TaCl5 (C2/m) was studied in revTPSS (remark: it relaxed far from the starting structure), where its a equals 21.858 Å, its lattice constant b equals 19.844 Å, its c-axis length equals 7.153 Å and its ∠(a, c) equals 91.39 °.
tetragonal BiOCl (P4/nmm) was studied in LAK, where its a equals 3.956 Å and its c-axis length equals 7.586 Å. In the lab, it shows a = 3.891, c = 7.369 Å (tetragonal).
Within RPBE, double perovskite Cs₂NaBiCl₆ is found to have an a of 11.389 Å. In the lab, it shows a = 10.843 Å (298 K, diffraction).
A15 Nb₃Sn was studied in HSE06, where its a equals 5.279 Å. When it is measured, a = 5.29 Å (X-ray diffraction).